Computed values

Crystal & Space group & Case & measured & Functional & Remark & Result \\
\hline
In5Al2N2P5 & Imm2 & - & - & GW (G₀W₀@r2SCAN) & - & calculated maximum gap around the Fermi energy 0.495 eV; calculated energy separation between the highest filled and lowest empty states 0.495 eV \\
ordered GeS$_{0.125}$Se$_{0.875}$ & Cm, no. 8 & - & - & r2SCAN+rVV10 & - & calculated maximum gap around the Fermi energy 1.041 eV; calculated energy separation between the highest filled and lowest empty states 1.041 eV \\
enargite Cu$_3$AsS$_4$ & - & - & band gap 1.24 eV & PBEsol & - & calculated maximum gap around the Fermi energy 0.868 eV; calculated energy separation between the highest filled and lowest empty states 0.050 eV \\
GaSF & Pnnm, no. 58 & S-site As, 1-in-8 replacement & - & GW (G₀W₀@r2SCAN) & - & calculated maximum gap around the Fermi energy 2.524 eV; calculated energy separation between the highest filled and lowest empty states 2.524 eV \\
BaCoF$_6$ & R$\bar{3}$m, no. 166 & neutral missing F atom, calculated in a cell of 32 atoms & - & HSE06 & doubtful & calculated maximum gap around the Fermi energy 1.281 eV \\
Ga$_4$Al$_3$P$_7$ & Imm2, no. 44 & Ga-site Ge (site 1 of 2), 1-in-8 replacement & - & LDA & - & calculated maximum gap around the Fermi energy 1.064 eV; calculated energy separation between the highest filled and lowest empty states 0.000 eV \\
WSeTe & Pmmn, no. 59 & Se-site P, 1-in-8 replacement & - & HSE06 & doubtful: a missing or small moment may come from starting with too little spin, or none & calculated maximum gap around the Fermi energy 0.720 eV; net spin magnetization integrated over the cell 0.000 Bohr magnetons; maximum local spin moment 0.000 Bohr magnetons \\
LiInP$_2$O$_7$ & P2$_1$, no. 4 & - & - & LDA & - & calculated maximum gap around the Fermi energy 4.176 eV; calculated energy separation between the highest filled and lowest empty states 4.176 eV \\
CuSn$_2$GaO$_4$ & C2/m, no. 12 & neutral missing O atom (next to 1 Cu, 2 Ga and 1 Sn), calculated in a cell of 32 atoms & - & HSE06 & - & calculated maximum gap around the Fermi energy 1.178 eV; calculated energy separation between the highest filled and lowest empty states 1.178 eV \\
ordered Na$_2$CaGeI$_{0.25}$Cl$_{5.75}$ & P1, no. 1 & - & - & r2SCAN+rVV10 & - & calculated maximum gap around the Fermi energy 4.084 eV; calculated energy separation between the highest filled and lowest empty states 4.084 eV \\
CuHgSI & Pna2$_1$, no. 33 & - & - & HSE06 & - & calculated maximum gap around the Fermi energy 1.751 eV; calculated energy separation between the highest filled and lowest empty states 1.751 eV \\
Ba$_4$Hf$_3$S$_{10}$ & I4/mmm, no. 139 & - & - & HSE06 & - & calculated maximum gap around the Fermi energy 1.451 eV; calculated energy separation between the highest filled and lowest empty states 1.451 eV \\
CdZn$_5$Se$_4$Te$_2$ & Cm, no. 8 & Zn-site Hg (site 5 of 5), 1-in-15 replacement & - & HSE06 & - & calculated maximum gap around the Fermi energy 1.487 eV; calculated energy separation between the highest filled and lowest empty states 1.487 eV \\
AlAs & - & Al-site Sn, 12.5% Sn-doped & undoped AlAs (F-43m): band gap 2.2 eV (298 K) & LDA & - & calculated maximum gap around the Fermi energy 0.570 eV; calculated energy separation between the highest filled and lowest empty states 0.000 eV \\
Y3RuO6 & R-3 & neutral Ru vacancy (site 2 of 2), 40-atom cell & - & HSE06 & doubtful & calculated maximum gap around the Fermi energy 1.147 eV; calculated energy separation between the highest filled and lowest empty states 0.550 eV; net spin magnetization integrated over the cell 2 Bohr magnetons; maximum local spin moment 1.146 Bohr magnetons \\
K2NiF4-type Ca$_2$SiO$_4$ & - & Ca-site Pd, 10% Pd-doped & - & TPSSh & - & calculated maximum gap around the Fermi energy 2.852 eV; calculated energy separation between the highest filled and lowest empty states 1.897 eV; net spin magnetization integrated over the cell 2 Bohr magnetons; maximum local spin moment 1.322 Bohr magnetons \\